hcp Cd, ε_[11-20] = -0.75%, uniaxial by GGA-PBEsol -> V/N 20.7 Å³/atom [experiment: unstrained Cd (P63/mmc): volume = 21.59 Å³/atom (diffraction)]
Cr2Sn3Ge (space group No. 38) by optB88-vdW -> V/N 18.1 Å³/atom
Ta3Ru4Cu (space group No. 47), ε_[001] = +4.5%, uniaxial by GGA-PBEsol -> V/N 15.0 Å³/atom
KMg2Cd2P3 (space group No. 166) by GGA-PBEsol -> enthalpy of formation -0.45 eV/atom